Calculated properties

formula, space group, method, result, measured
Co3SeS5, Pmn21, r2SCAN, calculated Eg 0.00 eV, -
monoclinic ZnNi3Fe2O8, Cm, r2SCAN, net spin moment 0.29 Bohr magnetons per atom, -
orthorhombic PbSnS2, Pmc2_1, r2SCAN, bulk modulus B 29 GPa, -
tetragonal ThIn, I4_1/amd, r2SCAN, ρ 9.50 g/cm3; signed distance to the hull of all other phases (positive above) 23 meV per atom; crystal binding energy relative to isolated atoms 4.56 eV per atom; electronic DOS g(EF) 0.65 per eV per atom, -
triclinic TlPb(NO2)3, P1, r2SCAN, ρ 4.52 g/cm3; crystal binding energy relative to isolated atoms 3.73 eV per atom, -
hexagonal Th2IrSi3, P6/mmm, r2SCAN, bulk modulus B 138 GPa, -
tetragonal Be11C4N2, P-4m2, diffusion Monte Carlo on cohesion (with LDA's fixed nodes), DMC cohesive energy 5.01 eV per atom, -
ZrTaWB6, P63/mmc, r2SCAN, net spin moment 0.00 Bohr magnetons per atom, -
Cs2MgH4, I4/mmm, PBE, ρ 3.46 g/cm3; signed distance to the hull of all other phases (positive above) 6 meV per atom; crystal binding energy relative to isolated atoms 1.94 eV per atom, -
VTcB2, I41md, r2SCAN, net spin moment 0.00 Bohr magnetons per atom, -
trigonal CoMnSe2, P-3m1, r2SCAN+rVV10, ρ 6.23 g/cm3; signed distance to the hull of all other phases (positive above) 71 meV per atom; crystal binding energy relative to isolated atoms 4.01 eV per atom, -
trigonal Rb2ZrF6, P-3m1, r2SCAN, mean atomic volume 17.2 Å3/atom, volume = 17.60 Å³/atom (diffraction)